Within r2SCAN, AlInN2 [P-4m2] (+3% uniaxial strain along [100]) is found to have a lattice parameter c of 4.623 Å, a theoretical density of 5.446 g cm⁻³, a mean distance to the closest neighbouring atom of 1.982 Å, a minimum distance from N to its nearest neighbors of 1.919 Å, a first-shell N bond distance (max.) of 2.152 Å and a mean strain normal to the load axis of -0.855 %.

Within r2SCAN, tetragonal SrZn2GaSi [No. 107] ([100] axis strained uniaxially by +2.4%) is found to have a lattice parameter c of 10.62 Å, a theoretical density of 5.324 g cm⁻³, a mean distance to the closest neighbouring atom of 2.673 Å, a minimum distance from Ga to its nearest neighbors of 2.480 Å, a first-shell Ga bond distance (max.) of 2.610 Å and a mean strain normal to the load axis of -0.465 %.

rhombohedral CrMo3Ru2 [No. 166] (+2.4% isotropic strain within the (11-20) plane) was studied in r2SCAN, where its lattice parameter c equals 12.22 Å, its theoretical density equals 9.975 g cm⁻³, its mean distance to the closest neighbouring atom equals 2.632 Å, its minimum distance from Cr to its nearest neighbors equals 2.497 Å, its first-shell Cr bond distance (max.) equals 2.524 Å and its strain along the (11-20) plane normal equals -1.850 %.

Within r2SCAN, tetragonal CaCu2SiS4 [No. 121] ([100] axis strained uniaxially by +0.8%) is found to have a lattice parameter c of 9.008 Å, a theoretical density of 3.430 g cm⁻³, a mean distance to the closest neighbouring atom of 2.258 Å, a minimum distance from Si to its nearest neighbors of 2.127 Å, a first-shell Si bond distance (max.) of 2.127 Å and a mean strain normal to the load axis of -0.409 %.

hexagonal CuSnBi [No. 186] (pressurized to 4 GPa) was studied in r2SCAN (remark: doubtful: two programs disagree under PBEsol), where its lattice parameter c equals 8.930 Å and its first-shell Cu bond distance (max.) equals 3.149 Å.

Within r2SCAN+D3(BJ), rhombohedral SiNH6F [No. 160] (remark: doubtful) is found to have a lattice parameter c of 14.85 Å.

orthorhombic Hf3CO2 [No. 71] was studied in r2SCAN (remark: doubtful), where its lattice parameter c equals 10.15 Å and its first-shell O bond distance (max.) equals 2.411 Å.

Within r2SCAN, rhombohedral In2Al3N5 [No. 166] ([11-20] axis strained uniaxially by -1%) is found to have a lattice parameter c of 37.71 Å, a theoretical density of 6.361 g cm⁻³, a mean distance to the closest neighbouring atom of 2.101 Å, a minimum distance from In to its nearest neighbors of 2.269 Å, a first-shell In bond distance (max.) of 2.281 Å and a mean strain normal to the load axis of 0.235 %.

Measurements on unstrained Ga2Te5 (tetragonal, I4/m) find a = 7.913, c = 6.848 Å and a density of 5.85 g/cm³ (single crystal, directly measured density). Ga2Te5 [I4/m] (+2.25% uniaxial strain along [100]) was studied in HSE06, where its lattice parameter c equals 6.900 Å, its theoretical density equals 5.517 g cm⁻³, its mean distance to the closest neighbouring atom equals 2.700 Å, its minimum distance from Ga to its nearest neighbors equals 2.647 Å, its first-shell Ga bond distance (max.) equals 2.650 Å and its mean strain normal to the load axis equals 0.117 %.

B2NP [I-42d] (+1% uniaxial strain along [100]) was studied in r2SCAN, where its lattice parameter c equals 8.107 Å, its theoretical density equals 3.195 g cm⁻³, its mean distance to the closest neighbouring atom equals 1.717 Å, its minimum distance from B to its nearest neighbors equals 1.644 Å, its first-shell B bond distance (max.) equals 1.650 Å and its mean strain normal to the load axis equals -0.178 %.

Within HSE06, tetragonal Cs2ThBr5I [No. 107] ([100] axis strained uniaxially by +1.6%) is found to have a lattice parameter c of 11.69 Å, a theoretical density of 4.259 g cm⁻³, a mean distance to the closest neighbouring atom of 3.139 Å, a minimum distance from Cs to its nearest neighbors of 4.095 Å, a first-shell Cs bond distance (max.) of 4.174 Å and a mean strain normal to the load axis of -0.399 %.

Within HSE06, rhombohedral CsNaPtH2 [No. 160] (remark: doubtful: two programs disagree under PBEsol) is found to have a lattice parameter c of 20.51 Å.

In the lab, unstrained Ba3SrTa2O9 (P-3m1) shows a = 5.95, c = 7.47 Å (powder). Within HSE06, trigonal Ba3SrTa2O9 [No. 164] (-1.2% isotropic strain within the (10-10) plane) is found to have a lattice parameter c of 7.534 Å, a theoretical density of 7.267 g cm⁻³, a mean distance to the closest neighbouring atom of 2.168 Å, a minimum distance from Sr to its nearest neighbors of 2.365 Å, a first-shell Sr bond distance (max.) of 2.381 Å and a strain along the (10-10) plane normal of 0.899 %.

rhombohedral LaPt4Al3 [No. 166] (+0.75% isotropic strain within the (11-20) plane) was studied in r2SCAN, where its lattice parameter c equals 27.12 Å, its theoretical density equals 11.62 g cm⁻³, its mean distance to the closest neighbouring atom equals 2.619 Å, its minimum distance from Al to its nearest neighbors equals 2.515 Å, its first-shell Al bond distance (max.) equals 2.729 Å and its strain along the (11-20) plane normal equals -0.642 %.

rhombohedral CaS2O6 [No. 146] was studied in r2SCAN+D3(BJ) (remark: doubtful), where its lattice parameter c equals 16.75 Å.

Within HSE06, tetragonal Al2B3N5 [No. 119] (+1% isotropic strain within the (100) plane) is found to have a lattice parameter c of 20.25 Å, a theoretical density of 3.412 g cm⁻³, a mean distance to the closest neighbouring atom of 1.683 Å, a minimum distance from Al to its nearest neighbors of 1.823 Å, a first-shell Al bond distance (max.) of 1.839 Å and a strain along the (100) plane normal of -0.303 %.

hexagonal LaFBr2 [No. 194] ([11-20] axis strained uniaxially by +0.75%) was studied in HSE06+D3 (remark: doubtful: the cell may not be fully relaxed), where its lattice parameter c equals 14.28 Å, its theoretical density equals 4.801 g cm⁻³ and its mean strain normal to the load axis equals -0.299 %.

trigonal Ga4TeS3 [No. 156] (-1.5% isotropic strain within the (0001) plane) was studied in r2SCAN+D3(BJ) (remark: doubtful), where its lattice parameter c equals 16.00 Å and its strain along the (0001) plane normal equals 0.800 %.

Within r2SCAN+D3(BJ), ZrS2 [C2/m] (remark: doubtful) is found to have a lattice parameter c of 12.00 Å.

Within r2SCAN, KRb3Pt2H4 [P-4m2] (-1.6% uniaxial strain along [100]) is found to have a lattice parameter c of 8.059 Å, a theoretical density of 4.421 g cm⁻³, a mean distance to the closest neighbouring atom of 2.126 Å, a minimum distance from H to its nearest neighbors of 1.656 Å, a first-shell H bond distance (max.) of 1.657 Å and a mean strain normal to the load axis of 0.512 %.

Within r2SCAN, rhombohedral Cd3Mg2STe4 [No. 160] (remark: doubtful: two programs disagree under PBEsol) is found to have a lattice parameter c of 55.10 Å.

monoclinic Tl2ZrCl4I2 [No. 12] was studied in r2SCAN (remark: doubtful: two programs disagree under PBEsol), where its lattice parameter c equals 7.404 Å.

Experimentally, unstrained Si3N4 (P63/m) has a density of 3.2 g/cm³ (ceramic, hot-pressed, >95% Si3N4). Experimentally, unstrained Si3N4 (β (hP14), P63/m) has a = 7.608, c = 2.911 Å. Within r2SCAN, beta-Si3N4 ([11-20] axis strained uniaxially by -2.25%) is found to have a lattice parameter c of 2.914 Å, a theoretical density of 3.234 g cm⁻³, a mean distance to the closest neighbouring atom of 1.723 Å, a minimum distance from N to its nearest neighbors of 1.718 Å, a first-shell N bond distance (max.) of 1.739 Å and a mean strain normal to the load axis of 0.615 %.

tetragonal Mg2Sc2Cu [No. 139] ([100] axis strained uniaxially by -0.5%) was studied in r2SCAN (remark: doubtful: two programs disagree under PBEsol), where its lattice parameter c equals 19.36 Å.

rhombohedral YGaCO [No. 166] ([1-100] axis strained uniaxially by -4.5%) was studied in r2SCAN, where its lattice parameter c equals 31.76 Å, its theoretical density equals 5.814 g cm⁻³, its mean distance to the closest neighbouring atom equals 2.065 Å, its minimum distance from O to its nearest neighbors equals 1.933 Å, its first-shell O bond distance (max.) equals 1.933 Å and its mean strain normal to the load axis equals 1.115 %.

Within r2SCAN, Hf2Ir [I4/mmm] (remark: doubtful: two programs disagree under PBEsol) is found to have a lattice parameter c of 10.62 Å.

2H-TaTe2 was studied in r2SCAN+rVV10 (remark: doubtful), where its lattice parameter c equals 13.78 Å.

Experimentally, KAuSe (Cmcm) has a = 6.494, b = 8.107, c = 6.672 Å (diffraction, on the paper's own axes). Within HSE06, KAuSe [Cmcm] (remark: doubtful: two programs disagree under PBEsol) is found to have a lattice parameter c of 7.078 Å.

rhombohedral SbAsN6 [No. 146] ([11-20] axis strained uniaxially by +1.5%) was studied in r2SCAN, where its lattice parameter c equals 6.562 Å, its theoretical density equals 4.922 g cm⁻³, its mean distance to the closest neighbouring atom equals 1.578 Å, its minimum distance from Sb to its nearest neighbors equals 2.160 Å, its first-shell Sb bond distance (max.) equals 2.174 Å and its mean strain normal to the load axis equals -0.473 %.

BaSrSeSO8 [P3m1] (+1% biaxial strain in the (10-10) plane) was studied in r2SCAN, where its lattice parameter c equals 8.117 Å, its theoretical density equals 3.570 g cm⁻³, its mean distance to the closest neighbouring atom equals 1.742 Å, its minimum distance from Se to its nearest neighbors equals 1.639 Å, its first-shell Se bond distance (max.) equals 1.641 Å and its strain along the (10-10) plane normal equals -1.033 %.

As measured, unstrained WNi4 (body-centred tetragonal, I4/m) has a = 5.73, c = 3.55 Å. Within r2SCAN, D1a WNi4 ([100] axis strained uniaxially by -2%) is found to have a lattice parameter c of 3.548 Å, a theoretical density of 12.30 g cm⁻³, a mean distance to the closest neighbouring atom of 2.492 Å, a minimum distance from Ni to its nearest neighbors of 2.488 Å, a first-shell Ni bond distance (max.) of 2.544 Å and a mean strain normal to the load axis of 0.786 %.

When unstrained IrO2 (P42/mnm) is measured, a = 4.517, c = 3.159 Å (powder, from Ir-Ir distances fitted to Ir L3-edge EXAFS). When unstrained IrO2 (tetragonal, P42/mnm) is measured, the density is 11.72 g/cm³. rutile IrO2 ([100] axis strained uniaxially by +2%) was studied in r2SCAN, where its lattice parameter c equals 3.158 Å, its theoretical density equals 11.67 g cm⁻³, its mean distance to the closest neighbouring atom equals 1.962 Å, its minimum distance from Ir to its nearest neighbors equals 1.962 Å, its first-shell Ir bond distance (max.) equals 1.994 Å and its mean strain normal to the load axis equals -0.864 %.